Simulation summary

According to MACE-MPA-0 (machine-learned potential), Pb3MgHg2Te6 in Cmmm (at 2 GPa) has an atomic volume of 31 Å3/atom. According to HSE06, MgHgZn2Te2Se2 in P1 has an average electron effective mass of 0.12 m0. At the MS-B86bl level, Co<sub>5</sub>Cu<sub>4</sub> in I4/mmm shows a net spin moment of 1.0 Bohr magnetons per atom. At the r2SCAN+rVV10 level, CrRh<sub>5</sub> in P4/mmm (remark: doubtful: it includes the strain energy of another functional's geometry) shows an enthalpy of formation of 0.0 eV per atom. At the LDA level, TiPd3Au2 in Cmmm shows a density of states within about 0.2 eV of the Fermi energy of 0.488 states/eV per atom. At the HSE06 level, Ga<sub>3</sub>Al<sub>5</sub>N<sub>7</sub>Sb in P3m1 shows a density of states within about 0.4 eV of the Fermi energy of 0.058 states/eV per atom. According to PET-MAD-S 1.6 (machine-learned potential), Pt<sub>2</sub>NiSi<sub>3</sub> in R3m ((11-20) in-plane biaxial strain of -1%) has an atomic volume of 15 Å3/atom. According to PET-OMAD-S (machine-learned potential), Pd<sub>5</sub>PbSb in P4/mmm has a bulk modulus B<sub>0</sub> of 141 GPa. According to SCAN+rVV10, CdPo in F-43m has an enthalpy of formation of -0.2 eV per atom. At the r²SCAN level, Cs2KYBr6 in Fm-3m (+1.2% biaxial strain in the (001) plane) (remark: doubtful: two programs disagree under PBEsol) shows an average electron effective mass of 1.35 m0. At the PET-MAD-S 1.6 (machine-learned potential) level, TaTi<sub>3</sub>SiC<sub>2</sub> in Cmcm (remark: without LO-TO splitting) shows a top zone-centre optical mode of 683 1/cm. At the r²SCAN level, Li<sub>3</sub>VO<sub>4</sub> in P2/c (-3% axial strain along [010] at fixed cross-section) shows a hole effective mass (harmonic mean over directions) of 1.469 m0, an energy relative to the unstrained structure of 5.707 meV per atom and a uniaxial stress (+ tensile, − compressive) of -6.854 GPa. At the rVV10+SOC level, C54 TiGe<sub>2</sub> ((010) in-plane biaxial strain of +0.5%) shows a density of states within about 0.2 eV of the Fermi energy of 0.399 states/eV per atom, an energy relative to the unstrained structure of 0.770 meV per atom and an average of the two in-plane principal stresses (tension taken as positive) of 1.489 GPa. According to HSE06+D3, LiTlO in C2/m has a minimum Tl–neighbor distance d<sub>min</sub> of 2.469 Å. At the PET-MAD-S 1.6 (machine-learned potential) level, NaSnAs in P63mc shows a modulus of rigidity (Hill average) of 20.99 GPa, an isotropic Young's modulus in the Voigt–Reuss–Hill (VRH) scheme of 51.95 GPa, a C<sub>11</sub> of 74.06 GPa, a C<sub>12</sub> of 19.65 GPa, a C<sub>13</sub> of 20.54 GPa and a C<sub>33</sub> of 39.58 GPa. According to r²SCAN, Cu2ZnSiS4 in Pmn21 (+0.75% uniaxial strain along [001]) has an atomic volume of 18 Å3/atom. As measured, unstrained Cu2ZnSiS4 (Pmn21) has a volume of 18.26 Å³/atom (296 K, diffraction).